{"formula": "RbReO4", "sg": "I41/a", "case": "+2% biaxial strain in the (100) plane", "xc": "evGW@r²SCAN", "calculated band gap E_g [eV]": 8.4}
{"formula": "Au4V", "sg": "C2/m", "case": "+3.6% shear strain between [010] and [100]", "xc": "PBEsol+DMFT", "highest long-lived on-site d-electron moment in the paramagnetic (PM) phase [μB]": 2.789, "maximum instantaneous local moment of a d shell [μB]": 3.106}
{"formula": "HfPt3Se10Sn", "sg": "P3m1", "xc": "DFT-HSE06", "remark": "doubtful: the gap is so narrow that the bands may be crossed or inverted", "calculated lowest direct bandgap [eV]": 1.149}
{"formula": "AuBi4Pd2", "sg": "R-3m", "xc": "MACE-MPA-0 (machine-learned potential)", "bulk modulus B_0 [GPa]": 61}
{"formula": "Se4TaW", "sg": "Cmm2", "xc": "rev-vdW-DF2", "volume [Å^3/atom]": 21}
{"formula": "B1 AlN", "case": "-0.75% uniaxial strain along [001]", "xc": "rVV10", "harmonic mean of the directional hole effective masses [m_0]": 0.627, "E(ε) − E(0) [meV/atom]": 0.472, "σ_uniaxial (tensile > 0) [GPa]": -2.339}
{"formula": "SSeTa", "sg": "R-3m", "xc": "vdW-DF-cx", "calculated band gap E_g [eV]": 0.0, "measured": "SSeTa (phase not stated): band gap 0 eV (a metal, no gap)"}
{"formula": "Co3Rh2", "sg": "I4/mmm", "xc": "DFT-PBEsol", "enthalpy of formation [eV atom⁻¹]": 0.1}
{"formula": "V2C", "sg": "P-3m1", "xc": "DFT (LDA)", "N(E) within ~0.2 eV of E_F [states/eV per atom]": 0.549}
{"formula": "AlAs3Ga5N3", "sg": "P3m1", "xc": "DFT-r2SCAN", "lattice parameter along the a axis [angstrom]": 3.569, "c lattice constant [angstrom]": 17.98, "ρ_calc [g/cm3]": 5.378, "mean distance to the closest neighbouring atom [angstrom]": 2.093}
{"formula": "Cl2O2S", "sg": "Fdd2", "case": "at 2 GPa", "xc": "rev-vdW-DF2", "remark": "doubtful: it relaxed to a cell whose proportions differ from the given one's by over 8%", "volume [Å^3/atom]": 19}
{"formula": "Co3MoSi2", "sg": "P4/mmm", "case": "on the lattice of MoRu3Si2", "xc": "r²SCAN-L", "net magnetic moment μ [Bohr magnetons per atom]": 0.4}
{"formula": "MnIr3O8", "sg": "R-3m", "xc": "GAM", "remark": "doubtful: it includes the strain energy of another functional's geometry", "enthalpy of formation [eV atom⁻¹]": -0.5}
{"formula": "Hf3In2", "sg": "R-3m", "xc": "rSCAN", "volume [Å^3/atom]": 22}
{"formula": "BaCa3O4", "sg": "Pm-3m", "xc": "SCAN+rVV10", "calculated lowest direct bandgap [eV]": 2.672}
{"formula": "GaIn4N6Y", "sg": "P3", "xc": "GFN1-xTB (tight binding)", "lowest zone-center optical phonon frequency (negative if imaginary) [cm-1]": 60.52}
{"formula": "Au4GeSb2Sn", "sg": "Imma", "case": "Imma order with 62% unlike pairs", "xc": "PET-MAD-S 1.6 (machine-learned potential)", "remark": "doubtful: it relaxed to a cell whose proportions differ from the given one's by over 8%", "volume [Å^3/atom]": 22}
{"formula": "BiKO6Ti2", "sg": "R3", "xc": "HSE06+BSE", "lowest direct exciton binding energy [eV]": 0.583, "E_opt (first bright exciton) [eV]": 3.707, "optical reflectivity at a wavelength of 589 nm [%]": 18.31, "n(589 nm)": 2.496}
{"formula": "Cr2Ga2S5Se", "sg": "Cm", "case": "spins alternating (001) planes", "xc": "PBEsol+SOC", "remark": "doubtful: it includes the strain energy of another functional's geometry", "energy referenced to the state obtained from a ferromagnetic (FM) initial guess [meV per Cr atom]": 12.18}
{"formula": "AuCuPd2Sn4", "sg": "P-3m1", "xc": "DFT-PBEsol", "N(E) within ~0.4 eV of E_F [states/eV per atom]": 0.353}
{"formula": "Br2CsNa", "sg": "P4/nmm", "xc": "DFT-r2SCAN", "remark": "doubtful", "harmonic mean of the directional hole effective masses [m_0]": 1.349}
{"formula": "C10H14FeN4O12", "sg": "P-1", "xc": "TASK", "net magnetic moment μ [Bohr magnetons per atom]": 0.1}
{"formula": "Ni4PdSr", "sg": "P-6m2", "xc": "DFT-PBEsol", "volume [Å^3/atom]": 15}
{"formula": "N2OTaY", "sg": "Ima2", "xc": "DFT-HSE06", "calculated lowest direct bandgap [eV]": 2.284, "measured": "N2OTaY (alloy, Pnma): band gap 2.1 eV (diffuse reflectance)"}
{"formula": "Cs2F6LiN", "sg": "Fm-3m", "case": "at 3 GPa", "xc": "r²SCANh", "calculated lowest direct bandgap [eV]": 4.118}
{"formula": "H16O4P2Sn6", "sg": "P-1", "case": "+1.5% biaxial strain in the (100) plane, other dimensions held", "xc": "HSE06+D3", "calculated band gap E_g [eV]": 3.6}
{"formula": "Ba4BiBrTe2", "sg": "I4/mmm", "xc": "PET-OMAD-S+D3(BJ) (machine-learned potential)", "arithmetic mean of the Voigt and Reuss shear moduli [GPa]": 16.19, "Hill-averaged Young's modulus [GPa]": 41.80, "elastic stiffness coefficient c11 [GPa]": 86.37, "elastic stiffness coefficient c12 [GPa]": 8.44, "elastic stiffness coefficient c13 [GPa]": 8.35, "elastic stiffness coefficient c33 [GPa]": 76.58}
{"formula": "Al4O8Si", "sg": "C2/m", "case": "-3.6% biaxial strain in the (001) plane", "xc": "DFT-HSE06", "calculated lowest direct bandgap [eV]": 7.266, "average in-plane normal stress (+ tensile, − compressive) [GPa]": -14.25, "measured": "unstrained Al4O8Si (mullite, Pbam): band gap 7.7 eV (single crystal, 2:1-mullite)"}
{"formula": "Hf2Ir2CoNiAl2", "sg": "P-4m2", "case": "-1% uniaxial strain along [100]", "xc": "DFT-r2SCAN", "net magnetic moment μ [Bohr magnetons per atom]": 0.1}
{"formula": "CoNiV2Sb4", "sg": "P-3m1", "xc": "GAM", "N(E) within ~0.4 eV of E_F [states/eV per atom]": 0.802}
{"formula": "PdSe3Si", "sg": "C2/m", "case": "-2% uniaxial strain along [100]", "xc": "evGW0@r²SCAN", "calculated lowest direct bandgap [eV]": 2.379}
{"formula": "Bi2GeO5", "sg": "Cmc21", "case": "-1% biaxial strain in the (100) plane", "xc": "PET-OMAD-S (machine-learned potential)", "volume [Å^3/atom]": 14, "measured": "unstrained Bi2GeO5 (Cmc21): volume 14.46 Å³/atom (diffraction)"}